Simulation summary

Pb3ZrNb2O9 [#123] / SevenNet-l3i5 (machine-learned potential) / atomic volume 14.3 Å3/atom
ThCr2Si2-type PrCo2Si2 [I4/mmm] / GGA-PBE (remark: doubtful: the cell may not be fully relaxed) / atomic volume 15.4 Å3/atom
SiO2 [#227], (110) plane strained biaxially by -1% / PET-OMAD-S+D3(BJ) (machine-learned potential) / atomic volume 16.8 Å3/atom [measured: unstrained SiO2 (Fd-3m): volume = 15.04 Å³/atom (diffraction)]
ordered Si0.5Ge0.25Sn0.25 [#160], (0001) plane strained biaxially by -2.4% / GGA-PBEsol / atomic volume 23.1 Å3/atom
KY3S3TeSe [#174] / GGA-PBEsol / atomic volume 39.2 Å3/atom
NbW2MoSe8 [Pmm2], -1.5% uniaxial strain along [001] / PBE+D3(BJ) / atomic volume 19.9 Å3/atom
GeSiN2O [#9], Cc ordered phase, 43% dissimilar pairs / SevenNet-0+D3(BJ) (machine-learned potential) / atomic volume 12.9 Å3/atom
ZrTaAl2 [#123] / PET-OMAD-S (machine-learned potential) / atomic volume 17.5 Å3/atom
TlGaAl2Sb4 [#115] / GGA-PBE / atomic volume 32.1 Å3/atom
SrHfBi2Sb4 [P4/mmm], at 3 GPa / GGA-PBEsol / atomic volume 26.0 Å3/atom
ScGa3O6 [#8], (001) plane strained biaxially by +1% / GFN1-xTB (tight binding) / atomic volume 10.9 Å3/atom
Mo2P3F3 [#65], at 6 GPa / PET-MAD-S 1.6 (machine-learned potential) / atomic volume 19.2 Å3/atom